## PtGaSi (space group P4/nmm)
HSE06 results
remark: doubtful: it includes the strain energy of another functional's geometry
enthalpy of formation: -0.6 eV/atom

## ordered Mg0.75Zn0.25O (space group P-43m), Cu_Zn center, site fraction 1/4
LDA+U results
computed largest energy gap near the Fermi level: 1.927 eV
computed occupied-unoccupied gap: 0.000 eV

## CuAsO2, ultrathin sheet
r2SCAN results
length of lattice vector a: 5.164 Å
unit cell dimension b: 5.998 Å
vertical distance between the top and bottom atoms: 1.549 Å

## (110) TiIrCuAl surface (space group F-43m), 8.5-Å-thick slab
HISS+SOC results
computed bandgap energy: 0.0 eV

## Ir3Ni (space group P4/mmm), Pd_Ni center, site fraction 1/8
PBEsol results
density of states within about 0.4 eV of the Fermi energy: 1.155 states/eV per atom

## (11-20) ordered LaPtSb0.5P0.5 surface (space group P3m1), 8.8-Å-thick slab
SOGGA results
remark: doubtful: it includes the strain energy of another functional's geometry
surface energy: 1.2 J m⁻²

## (11-20) cesium strontium bromide surface (space group R3c), 4.2-Å-thick slab
PBEsol results
ionization energy: 6.2 eV

## TaNb14Rh (space group P4/mmm), neutral V_Nb center (site 3 of 5), simulation box of 32 atoms
PBEsol results
density of states within about 0.4 eV of the Fermi energy: 1.066 states/eV per atom

## (10-10) Ti2ZnN MAX phase surface, 7.8-Å-thick slab
PET-MAD-S 1.6 (machine-learned potential) results
surface energy: 2.4 J m⁻²

## ordered PbS0.5Se0.5 (space group Cmmm)
PBEsol results
computed occupied-unoccupied gap: 0.145 eV
computed largest energy gap near the Fermi level: 0.238 eV
experiment: PbS0.5Se0.5 (alloy, Fm-3m): band gap 0.33 eV (300 K)

## (11-20) ordered Mg0.25Cd0.75S0.75Se0.25 surface (space group P3m1), 4.1-Å-thick slab
r2SCAN results
surface energy: 0.4 J m⁻²

## NiAl7 (space group Fm-3m), Si_Al center (next to 12 Al), site fraction 1/28
LDA results
remark: doubtful: it includes the strain energy of another functional's geometry
substitution energy E_sub: 0.2 eV

## (110) PdCuZnAl surface (space group P4mm), 6.4-Å-thick slab
LDA results
E_vac − E_F: 4.7 eV

## (100) GdPt2Si2 surface (space group P4/nmm), 4.2-Å-thick slab
PBEsol results
density of states within about 0.2 eV of the Fermi energy: 0.719 states/eV per atom
DOS spin polarization near E_F: -15.99 %
largest single-site spin moment (m_max): 6.932 μB

## SrNi2Ga9 (space group P6/mmm), In_Ga center (2-fold site), site fraction 1/18
PBEsol results
density of states within about 0.4 eV of the Fermi energy: 0.352 states/eV per atom

## SrBe2PAs (space group I4mm)
HSE03 results
computed bandgap energy: 1.1 eV

## Sc2Cu2Zn3 (space group C2/m), Ga_Zn center (12-fold site), site fraction 1/12
r2SCAN results
length of lattice vector a: 9.116 Å
unit cell dimension b: 4.125 Å
lattice constant c: 6.320 Å
mean dopant–neighbour distance over the 12 closest atoms: 2.817 Å
change in average atomic volume: 0.290 %

## WSi4C5 (space group R3m), P_C center (site 1 of 5), x_P = 6.67%
rev-vdW-DF2 results
density of states within about 0.4 eV of the Fermi energy: 0.228 states/eV per atom

## WTlOBr4 (space group P-1), N substituting for O, 1 in 4
HSE06 results
density of states within about 0.4 eV of the Fermi energy: 0.459 states/eV per atom

## Mg2GaPN4 (space group Pmn21), Ge_Ga center, site fraction 1/4
TASK results
total spin moment per cell: 0.998 μB
largest single-site spin moment (m_max): 0.261 μB

## Cu3AsSe4 (space group I-42m)
r2SCAN+SOC results
density of states within about 0.4 eV of the Fermi energy: 0.343 states/eV per atom

## PtAg3 (space group Pm-3m)
sX-LDA results
density of states within about 0.4 eV of the Fermi energy: 0.201 states/eV per atom

## MnGaGe (space group P4/nmm), Ni_Ge center, site fraction 1/8
HSE06 results
density of states within about 0.4 eV of the Fermi energy: 0.314 states/eV per atom
DOS spin polarization near E_F: -24.75 %
total spin moment per cell: 26.55 μB
largest single-site spin moment (m_max): 3.551 μB

## ordered Ga0.5Al0.5N (space group P3m1), Si_N center (site 7 of 8), x_Si = 12.5%
r2SCAN results
computed occupied-unoccupied gap: 0.000 eV